Simulation summary

formula	symmetry	case	method	V/N [Å3/atom]	experiment
In$_3$Al$_2$GaP$_3$As$_3$	No. 8	-2% [001] uniaxial strain	PET-OMat-S (machine-learned potential)	24.7	-
BaSrTa$_2$O$_6$	No. 123	-	LAK	13.8	-
rock salt barium sulfide	-	at 1 GPa	PBE	32.6	BaS (Fm-3m) at ambient pressure: volume = 32.58 Å³/atom (diffraction)
FeGe2	Fmmm	-	MACE-MPA-0 (machine-learned potential)	14.6	-